Simulation summary

With SevenNet-0 (machine-learned potential), we obtain for the potassium silver fluoride KAgF3 [No. 140] a volume of 16.9 Å³ per atom. Measurements on KAgF3 (Cmmm) find a volume of 16.10 Å³/atom (diffraction).
With EAM (force field), we obtain for intermetallic PtCu3 [No. 221] a bulk modulus of 163 GPa.
With PBEsol, we obtain for LaTaO4 [Cmc21] a calculated lowest direct bandgap of 3.333 eV.
Calculations on the hafnium palladium nickel silicide HfPd2NiSi4 [No. 6] with r2SCAN yield a volumetric mass density of 7.782 g cm⁻³, an average nearest-neighbour interatomic distance of 2.450 angstrom, a lattice parameter a of 5.778 angstrom, a lattice constant b of 3.161 angstrom, a c of 6.571 angstrom and an angle between the a and c axes of the conventional cell of 91.40 °.
Calculations on monoclinic NbTe2 [No. 12] ((001)-plane biaxial strain: +1.6%) with PBE+D3(BJ) yield a volume of 25.4 Å³ per atom. In experiments on unstrained NbTe2 (C2/m), the volume is 26.20 Å³/atom (diffraction).
With optB86b-vdW, we obtain for ordered CoNiGe0.5Si1.5 [No. 6] ((001)-plane biaxial strain: -1.5%) a volume of 12.0 Å³ per atom.
Calculations on Mn4SeTe3 [P4mm] (-0.5% biaxial strain in the (001) plane) with LDA yield a net magnetic moment μ of 0.00 μB per atom.
Calculations on the barium iron niobium oxide Ba2FeNbO6 [No. 123] (ferromagnetic (001) planes stacked antiferromagnetically) with PBE yield a N(E) within ~0.4 eV of EF of 0.200 states/eV per atom, a largest local spin magnetic moment μ_spin of 3.545 μB and an energy difference E − E(FM start) of -8.78 meV per Fe atom.
Calculations on the tin hafnium chromium oxide Sn5HfCr4O15 [No. 8] with PBE+U yield a largest local spin magnetic moment μ_spin of 2.910 μB.
Calculations on the potassium magnesium scandium nitride KMgScN2 [No. 115] (+2.4% strain applied along the [001] axis) with AM05 (remark: without LO-TO splitting) yield a highest optical phonon frequency at Γ of 504 1/cm.
Calculations on calcite-type AlBO3 [No. 167] with HSE06@PBE yield a calculated Eg of 7.90 eV.
With LDA, we obtain for the barium lead tin oxide Ba6PbSnO2 [No. 123] a lattice parameter a of 5.378 angstrom, a c of 10.76 angstrom, a volumetric mass density of 6.310 g cm⁻³ and an average nearest-neighbour interatomic distance of 2.910 angstrom.
Calculations on C1 Ge5 Si6 [No. 156] ((0001)-plane biaxial strain: -3%) with GFN1-xTB (tight binding) yield a N(E) within ~0.4 eV of EF of 0.123 states/eV per atom, a strain energy of 23.36 meV per atom and a mean in-plane stress (negative in compression) of -5.797 GPa.
With SCAN, we obtain for ordered CuIn0.75Al0.25O2 [No. 10] (under 2 GPa pressure) a me* of 0.52 m_e.
With r2SCAN, we obtain for ordered Cd0.5Hg0.5Te [No. 8] a volume of 35.4 Å³ per atom.
Calculations on the manganese arsenide Mn2As [No. 189] with LAK yield a net magnetic moment μ of 2.15 μB per atom.
Calculations on ordered Hf0.5Ti0.5O2 [No. 119] with LDA yield a ΔEf of -3.68 eV/atom. Measurements on HfTiO4 (orthorhombic alpha-PbO2 type, disordered, Pbcn) find a formation enthalpy of -2034 kJ/mol (powder, 298 K, oxide-melt solution calorimetry with tabulated oxide enthalpies).
Calculations on alpha-quartz BeF2 [No. 152] with GW (G0W0 from PBEsol) yield a calculated Eg of 12.82 eV.
With PBEsol, we obtain for ordered Hf0.25Ti0.75O2 [No. 8] ((010)-plane biaxial strain: +2.4%) a mean in-plane stress (negative in compression) of 7.208 GPa.
Calculations on a sheet of ZrTe2 (+6% biaxial strain in its plane) with PBE yield a valence band maximum below the vacuum level of 5.03 eV.
With vdW-DF-cx, we obtain for ordered Hf0.25Zr0.75N [No. 12] (+2.4% strain applied along the [100] axis) a N(E) within ~0.4 eV of EF of 0.314 states/eV per atom.
With MACE-MPA-0 (machine-learned potential), we obtain for the yttrium gold oxide YAuO2 [No. 194] ((0001)-plane biaxial strain: +3%, cell clamped out of plane) a strain energy of 23.36 meV per atom and a mean in-plane stress (negative in compression) of 6.840 GPa.
Calculations on the lithium manganese nitride Li2MnN2 [No. 164] (+0.75% strain applied along the [1-100] axis) with HSE06 yield a largest local spin magnetic moment μ_spin of 3.155 μB.
With PBE, we obtain for ordered Mg0.5Cd0.5S [No. 166] (under 4 GPa pressure) a lowest Γ-point phonon frequency excluding acoustic modes (imaginary reported as negative) of 121.8 1/cm.
With MACE-MPA-0 (machine-learned potential), we obtain for the lanthanum yttrium oxide LaYO3 [No. 161] a ΔEf of -3.63 eV/atom.
Calculations on ordered In1.5Ga0.5O3 [No. 146] (under +3% shear between [11-20] and [0001]) with CHGNet 0.3.0 (machine-learned potential) yield a strain energy of 1.535 meV per atom and a τ of 1.328 GPa.
Calculations on ordered Sc0.5In0.25Al0.25N [No. 10] with r2SCAN (remark: doubtful: it includes the strain energy of another functional's geometry) yield a ΔEf of -1.34 eV/atom.
With LDA, we obtain for ordered CdSe0.25Te0.75 [No. 166] a N(E) within ~0.2 eV of EF of 0.383 states/eV per atom.
Calculations on C2 N3 Nb6 Si1 [No. 38] with r2SCAN yield a N(E) within ~0.4 eV of EF of 0.487 states/eV per atom.
With PBEsol, we obtain for tetragonal Pt2Si ((110)-plane biaxial strain: +2.4%) a lattice parameter a of 3.950 angstrom, a c of 6.094 angstrom, a volumetric mass density of 14.62 g cm⁻³, an average nearest-neighbour interatomic distance of 2.494 angstrom, a minimum first-shell coordination distance d_min of Pt of 2.494 angstrom and a maximum first-shell Pt–neighbour separation r_max of 3.047 angstrom. As measured, unstrained Pt2Si (I4/mmm) has a density of 16.268 g/cm³ (X-ray). As measured, unstrained Pt2Si (tetragonal, I4/mmm) has a = 3.93, c = 5.91 Å.
Calculations on the cobalt nickel silicide Co3NiSi8 [No. 139] ((001)-plane biaxial strain: +0.75%) with SevenNet-l3i5 (machine-learned potential) yield a strain energy of 0.558 meV per atom and a mean in-plane stress (negative in compression) of 0.938 GPa.
With MACE-MPA-0 (machine-learned potential), we obtain for RuIr2Co2 [I4/mmm] a lowest Γ-point phonon frequency excluding acoustic modes (imaginary reported as negative) of 97.65 1/cm.